Simulation summary

| crystal | space group | system | experimental value | method | remark | result |
|---|---|---|---|---|---|---|
| InGa2Al3N6 | Cm | -1.5% uniaxial strain along [100] | - | PBEsol | - | length of lattice vector a 5.466 Å; lattice parameter b 9.649 Å; unit cell dimension c 5.185 Å; crystallographic density D_x 5.092 g/cm3; mean nearest-neighbour distance 1.915 Å; shortest Ga nearest-neighbour distance 1.952 Å |
| MgCu2-type Fe2Sc | - | - | Fe2Sc (P63/mmc): net moment = 0.773 μB/atom (at 4 K, from magnetisation isotherms, on a powder) | RPBE | - | magnetic moment per atom 0.9 μ_B/atom |
| K2Be2AsBi | P-6m2, no. 187 | - | - | HSE06@PBE | - | calculated E_g 0.9 eV |
| cotunnite-type CaH2 | - | -2.4% biaxial strain in the (010) plane, other dimensions held | - | PBE | without LO-TO splitting | highest optical phonon frequency at Γ 1169 1/cm |
| PbSiSb2 | R3m, no. 160 | at 2 GPa | - | LDA | - | density of electronic states g(E) within roughly 0.2 eV on either side of the Fermi level 0.357 states/eV per atom |
| SnSi3 | Fmm2, no. 42 | +1% uniaxial strain along [001] | - | PBEsol | - | mean atomic volume 25 Å³/atom |
| Ga2MnSr2O6 | Cmce, no. 64 | - | - | PBE+U | - | max. atomic spin moment m_s 4.610 Bohr magnetons |
| PtSnS4 | P2/m, no. 10 | +1% biaxial strain in the (100) plane | - | PBE | - | calculated min. direct gap 0.919 eV |
| W2SSe3 | P-6m2 | P-6m2 order with 20% unlike pairs | - | PET-OMat-S+D3(BJ) (machine-learned potential) | - | relative energy E_rel (reference: P3m1 ordering) 0.229 meV/atom |
| wurtzite ZnTe | P63mc | at 4 GPa | - | PBEsol | - | volume strain ε_V -6.426 % |
| SnC | P63mc | - | - | HSE03 | - | calculated min. direct gap 1.594 eV |
| normal spinel Ga2CoO4 | - | - | a = 8.307 Å (partly inverse spinel, inversion parameter 0.45) | PBEsol | - | crystallographic density D_x 6.022 g/cm3; mean nearest-neighbour distance 1.971 Å; length of lattice vector a 8.334 Å; average distance from the Co site to its 4 nearest neighbors 1.960 Å |
| NiRuFe2 | P4/mmm, no. 123 | - | - | PET-OMat-S (machine-learned potential) | not the ground state | G_H 49.99 GPa; aggregate Young's modulus Y (VRH) 135.4 GPa; second-order elastic constant C11 175.3 GPa; second-order elastic constant C12 163.8 GPa; second-order elastic constant C13 119.9 GPa; second-order elastic constant C33 236.5 GPa |
| Ga3InTeSe3 | P3m1, no. 156 | +3.6% shear strain between [1-100] and [11-20] | - | PBE+D3(BJ) | - | strain energy per atom 3.019 meV/atom; τ 0.996 GPa |
| beta-Sn3N4 | P63/m | - | - | PET-MAD-S 1.6 (machine-learned potential) | without LO-TO splitting | highest optical phonon frequency at Γ 755 1/cm |
| Pb6SeTe5 | P-3m1, no. 164 | -1% uniaxial strain along [11-20] | - | LAK | - | electron effective mass 0.16 m_0 |
| TaSi3C2Ge2 | Cmm2, no. 35 | at 5 GPa | - | PBEsol | - | density of electronic states g(E) within roughly 0.2 eV on either side of the Fermi level 0.319 states/eV per atom |
| ZrHfO4 | Cmmm, no. 65 | -1% biaxial strain in the (001) plane | - | SevenNet-l3i5 (machine-learned potential) | - | mean atomic volume 13 Å³/atom |
| NbTaTiN3 | Pmm2, no. 25 | -1% uniaxial strain along [001] | - | PET-MAD-S 1.6 (machine-learned potential) | - | mean atomic volume 10 Å³/atom |
| NiFeO2 | C2/m, no. 12 | +2% biaxial strain in the (100) plane | - | PBE | - | max. atomic spin moment m_s 3.350 Bohr magnetons; strain energy per atom 3.445 meV/atom; half-trace of the in-plane stress tensor (compression negative) 3.081 GPa |
| NiPtFeTa | P4mm, no. 99 | - | - | PET-OMat-S (machine-learned potential) | - | mean atomic volume 14 Å³/atom |
| BiSbO4 | P-4m2, no. 115 | at 5 GPa | - | PBEsol | - | length of lattice vector a 3.631 Å; unit cell dimension c 5.606 Å; crystallographic density D_x 8.868 g/cm3; mean nearest-neighbour distance 2.184 Å; shortest Sb nearest-neighbour distance 2.084 Å; maximum distance from Sb to its first-shell neighbors 2.084 Å |
| zinc-blende HgSe | F-43m | at 0.5 GPa | HgSe (F-43m) at ambient pressure: volume = 27.98 Å³/atom (diffraction) | Stillinger-Weber (force field) | - | mean atomic volume 28 Å³/atom |
| La2YLuO6 | P3m1 | - | - | AM05 | - | calculated E_g 3.4 eV |